- indium aluminum antimonide (InAlSb₂) (P3m1), uniaxial [112̄0] strain of +1%: DFT (r2SCAN) mean atomic volume 32 Å^3/atom
- Ti₃TaIrCu₅ intermetallic (Amm2), under 8 GPa pressure: DFT (r2SCAN) mean atomic volume 13 Å^3/atom
- delta-YH₂ (Fm3̄m): AM05 mean atomic volume 11 Å^3/atom; vs measured: volume = 11.71 Å³/atom (diffraction)
- Mg₁₆HoCo₁₂ intermetallic (I4̄3m): DFT-PBE mean atomic volume 16 Å^3/atom
- HfSi5N8 (I-4): rev-vdW-DF2 mean atomic volume 11 Å^3/atom
- W₂Re₂SSe₇ (Pm), uniaxial [100] strain of +2.4%: rVV10 mean atomic volume 21 Å^3/atom
- rock-salt SnS: DFT-PBE mean atomic volume 25 Å^3/atom; vs measured: volume = 24.39 Å³/atom (diffraction)
- CdZnSSe (R3m): Stillinger-Weber (force field) mean atomic volume 24 Å^3/atom
- lead lanthanum niobium oxide (Pb₂LaNbO₆) (C2/m), +1% (010) biaxial strain: DFT-PBE mean atomic volume 16 Å^3/atom
- cubic perovskite PbTiO₃, under 16 GPa pressure: PET-OMat-S (machine-learned potential) mean atomic volume 12 Å^3/atom; vs measured: PbTiO3 (P4mm) at ambient pressure: volume = 12.66 Å³/atom (90 K, diffraction)
- LuNi₂B₂C (I4/mmm): PW91 mean atomic volume 11 Å^3/atom
- WSTe (P6̄m2): DFT (LDA) mean atomic volume 20 Å^3/atom
- InCu7O4 (C2/m): DFT-PBE mean atomic volume 15 Å^3/atom
- P₂Te (P4/nmm): rev-vdW-DF2 mean atomic volume 22 Å^3/atom
- TaW intermetallic (Cmmm): SevenNet-l3i5 (machine-learned potential) mean atomic volume 17 Å^3/atom
- hafnium titanium nitride (Hf₄Ti₃N₇) (C2/m), uniaxial [010] strain of -1%: DFT (r2SCAN) mean atomic volume 11 Å^3/atom
- NbSnS2Se2 (Cm): PBE+D3(BJ) mean atomic volume 22 Å^3/atom
- hafnium titanium telluride (HfTiTe₄) (P3̄m1), uniaxial [112̄0] strain of -1%: PBE+D3(BJ) mean atomic volume 27 Å^3/atom
- α-PbO: r2SCAN+rVV10 mean atomic volume 20 Å^3/atom; vs measured: volume = 19.84 Å³/atom (diffraction)
- InGa₃N₂As₂ (Pm), +2.25% (001) biaxial strain: WC mean atomic volume 18 Å^3/atom
- TaNb₃CN₃ (Pmm2), uniaxial [001] strain of -0.5%: DFT-PBEsol mean atomic volume 11 Å^3/atom
- scandium gallium aluminum nitride (ScGaAlN₃) (I4mm), -2% (001) biaxial strain: MS2 mean atomic volume 10 Å^3/atom
- Ga3Sc2AlPN5 (P3), +4.5% biaxial strain in the (11-20) plane: MACE-MPA-0+D3(BJ) (machine-learned potential) mean atomic volume 14 Å^3/atom
- Sc₂AsPO₈ (I4̄m2), +1.5% (001) biaxial strain: DFT-PBEsol mean atomic volume 11 Å^3/atom